DFT results

[MACE-MPA-0+D3(BJ) (machine-learned potential)] Sn2Cu4Se3STe2 in P1: min. optical phonon freq. at Γ (imag. as negative) = 39.77 cm-1
[vdW-DF-C09] Y4Ba3O9 in R3 (remark: doubtful): computed VBM–CBM gap = 3.38 eV; vs measured: band gap 5.59 eV (powder, diffuse reflectance)
[r2SCAN] Ga6N2P3As in P3m1, +3% (0001) biaxial strain: unit-cell edge length a = 3.773 angstrom, unit cell dimension c = 17.91 angstrom, density = 4.618 g/cm^3, average nearest-neighbor distance ⟨dNN⟩ = 2.192 angstrom, minimum first-shell coordination distance d_min of N = 1.943 angstrom, longest N bond length in the first coordination shell = 2.237 angstrom
[MACE-MPA-0 (machine-learned potential)] AuRhS2 in R-3m: min. optical phonon freq. at Γ (imag. as negative) = 74.16 cm-1
[HSE06] ZrMoN in P4/nmm, at 16 GPa: min. optical phonon freq. at Γ (imag. as negative) = 147.2 cm-1
[PBEsol] GaZrSc2 in P4/mmm: incompressibility = 80 GPa
[PET-OMat-S (machine-learned potential)] In2AuPd in P-3m1, -1.5% (0001) biaxial strain: min. optical phonon freq. at Γ (imag. as negative) = 81.91 cm-1
[r2SCAN] Zr3O in R-3c (remark: doubtful): phonon-limited basal-plane resistivity at 300 K = 80.33 μΩ cm, ρc (phonon-limited, 300 K) = 35.64 μΩ cm, EPC constant λ = 0.218, electron mean free path (EMFP) at 300 K = 6.216 nm
[r2SCAN+D3(BJ)] MoNbSe3Te in P3m1, -3% (0001) biaxial strain (remark: without LO-TO splitting): ω_max(Γ) = 322 cm-1
[r2SCAN] SnSr2O2SeS in Cm, +0.5% (100) biaxial strain: strain energy Es = 0.374 meV/atom, half-trace of the in-plane stress tensor (compression negative) = 0.574 GPa
[PBEsol] FeGe in Pm-3m: computed VBM–CBM gap = 0.00 eV; vs measured: FeGe (hexagonal kagome (CoSn type), P6/mmm): band gap 0 eV (metallic, no gap)
[HISS] hcp Al in P6_3/mmc, uniaxial ε_[0001] = +1.6%, ε⊥ = 0 (remark: without LO-TO splitting): ω_max(Γ) = 299 cm-1
[PBEsol] InY3N in Pm-3m, under biaxial strain of +2.25% in the (001) plane, other dimensions fixed: bulk resistivity at room temperature = 25.7 μΩ cm
[HSE06] Mg2GeO4 in Imma, in the Mg2SiO4 lattice: computed VBM–CBM gap = 5.36 eV; vs measured: Mg2GeO4 (spinel, Fd-3m): optical gap 5.1 eV (film, spectroscopic ellipsometry)
[r2SCAN] HInSe2 in R3m: E_form = -0.37 eV atom⁻¹
[r2SCAN] BiCdMgLi2Sb in Pmm2: highest zone-center phonon frequency of the computed cell = 312.9 cm-1, formation energy referenced to the P-4m2 phases of Li2MgCdBi2 and Li2MgCdSb2 = 2.261 meV/atom
[LAK] ordered Mg0.5Hg0.5Te in P-4m2: computed VBM–CBM gap = 1.06 eV
[HSE06+D3(BJ)] CuF3 in C2/m, under biaxial strain of -2.4% in the (001) plane, other dimensions fixed: min. optical phonon freq. at Γ (imag. as negative) = 175.0 cm-1
[r2SCAN] shirokshinite (Mg2NaKSi4O10F2): average volume per atom = 12.1 A^3/atom; vs measured: volume 12.02 Å³/atom (diffraction)
[PBEsol] Au3Cu2In in P-6m2, on the lattice of Au3Ag2In (remark: without LO-TO splitting): ω_max(Γ) = 156 cm-1
[rev-vdW-DF2] alpha-PbO, under uniaxial strain of +3% in the [001] direction: average volume per atom = 21.0 A^3/atom; vs measured: unstrained PbO (P4/nmm): volume 19.83 Å³/atom (295 K, diffraction)
[PBEsol] ordered Hg0.5Cd0.5Se in R3m: computed VBM–CBM gap = 0.00 eV
[HSE06] Mo5Sc in C2/m, -1.5% (001) biaxial strain: computed VBM–CBM gap = 0.00 eV
[HISS] ZrRb2ClI3Br2 in Cm, under uniaxial strain of +3% in the [001] direction: computed Eg (direct) = 3.383 eV, strain energy Es = 1.260 meV/atom, uniaxial stress (tension positive) = 0.317 GPa
[PET-OMat-S (machine-learned potential)] Ag2GeS2Te in Imm2: average volume per atom = 25.9 A^3/atom
[r2SCAN] Sr2RuGa in R3m, +1.5% biaxial strain in the (0001) plane: unit-cell edge length a = 4.336 angstrom, density = 4.265 g/cm^3, average nearest-neighbor distance ⟨dNN⟩ = 2.879 angstrom, minimum first-shell coordination distance d_min of Ru = 2.504 angstrom, longest Ru bond length in the first coordination shell = 2.504 angstrom, lattice strain perpendicular to the (0001) planes = -0.795 %
[PBEsol] BaPtGa in P4/nmm: E_form = -0.68 eV atom⁻¹
[LDA] CuAg2Mg in I4/mmm: E_form = -0.11 eV atom⁻¹
[r2SCAN] TiCdLiNaO4 in I-4, -3% (001) biaxial strain: total (electronic + ionic) dielectric constant = 7.2
[MACE-MPA-0 (machine-learned potential)] Sc6Zn2O in Fm-3m: polycrystalline longitudinal elastic wave velocity vl = 5.553 km s⁻¹, speed of sound (shear waves, polycrystal) = 3.106 km s⁻¹, Debye temperature from elastic wave velocities = 386.8 K
[PBEsol+U+D3(BJ)-ATM] zincblende ZnS in F-43m, under uniaxial strain of -2% in the [001] direction: total (electronic + ionic) dielectric constant = 8.4; vs measured: unstrained ZnS (F-43m): static permittivity 8.32 (experimental value quoted from earlier work)
[r2SCAN] BiIn4Sb2Se in I-42m: average volume per atom = 35.9 A^3/atom